| Compound | Space group | Case | experiment | Theory | Volume [Å3/atom] |
|---|---|---|---|---|---|
| WHfMo2S8 (tungsten hafnium molybdenum sulfide) | P-6m2, no. 187 | - | - | DFT-LDA | 17.8 |
| GaInO8P2 | C2, no. 5 | - | - | PBE0 | 15.8 |
| TiNb intermetallic | I4/mmm, no. 139 | - | - | DFT (PBEsol) | 17.0 |
| NbTiSi | I4/mmm | - | - | HSE03 | 15.6 |
| BaAg2Sn2 intermetallic | I4/mmm, no. 139 | -1.5% isotropic strain within the (100) plane | unstrained BaAg2Sn2 (I4/mmm): volume = 26.26 Å³/atom (diffraction) | PET-OMAD-S (machine-learned potential) | 25.5 |
| BaMg2S2Se | Immm, no. 71 | - | - | DFT (r2SCAN) | 24.2 |
| WAs2 (tungsten arsenide) | C2/m, no. 12 | - | - | hybrid DFT (HSE06) | 16.7 |
| Ti6HfNb2In3 intermetallic | Cmmm, no. 65 | - | - | hybrid DFT (HSE06) | 18.7 |